{"formula": "tetragonal ordered In0.5Al0.5P", "sg": "#115", "xc": "PET-OMAD-S (machine-learned potential)", "V/N [Å³ per atom]": 23}
{"formula": "delta-H3AlO3", "case": "biaxially strained by +2% in the (001) plane", "xc": "PBE", "V/N [Å³ per atom]": 7, "expt.": "unstrained H3AlO3 (P21/c): volume 7.54 Å³/atom (diffraction)"}
{"formula": "Hf5SiN8", "sg": "I-4", "case": "at 2 GPa", "xc": "HSE06@PBE", "computed band gap [eV]": 2.7}
{"formula": "V6FeAu", "sg": "Pm-3", "xc": "SCAN", "computed band gap [eV]": 0.0}
{"formula": "rock salt sodium bromide", "sg": "#225", "case": "biaxially strained by +1.2% in the (001) plane", "xc": "PBE+D3(BJ)", "strain-induced change in total energy [meV/atom]": 1.220, "average in-plane stress (σxx + σyy)/2 (tensile > 0) [GPa]": 0.638}
{"formula": "orthorhombic WPt", "sg": "#51", "case": "biaxially strained by -2% in the (100) plane", "xc": "r2SCAN", "first-shell Pt bond distance (max.) [Å]": 2.790, "out-of-plane strain normal to (100) [%]": 1.161}
{"formula": "tetragonal LiBGeO4", "sg": "#82", "xc": "PBEsol", "wavenumber of the lowest-lying optical phonon at the Brillouin zone centre (negative if imaginary) [cm⁻¹]": 230.4}
{"formula": "monoclinic ordered W0.25Mo0.75S2", "sg": "#8", "case": "under uniaxial strain of +1% in the [001] direction", "xc": "PBE+D3(BJ)", "first-shell S bond distance (max.) [Å]": 2.416, "mean ε_trans [%]": -0.215}
{"formula": "monoclinic GeSi2O6", "sg": "#5", "case": "cell parameters taken from SnSi2O6", "xc": "PBE", "average distance from each atom to its closest neighbor [Å]": 1.648, "average nearest-neighbor distance at the 4-coordinate Ge site [Å]": 1.761}
{"formula": "cubic ordered AlSb0.25P0.75", "sg": "#215", "xc": "PET-OMAD-S (machine-learned potential)", "G_VRH [GPa]": 36.72, "modulus of elasticity (Hill average) [GPa]": 94.22, "elastic stiffness constant C11 [GPa]": 105.7, "elastic stiffness constant C12 [GPa]": 55.70, "elastic stiffness constant C44 [GPa]": 47.53, "νH": 0.283}
{"formula": "Ba2SnPbO6", "sg": "P4/mmm", "xc": "PBEsol", "heat of formation [eV atom⁻¹]": -2.0}
{"formula": "cubic niobium(III) nitride", "xc": "rev-vdW-DF2", "density of electronic states g(E) within roughly 0.2 eV on either side of the Fermi level [states/eV per atom]": 0.497}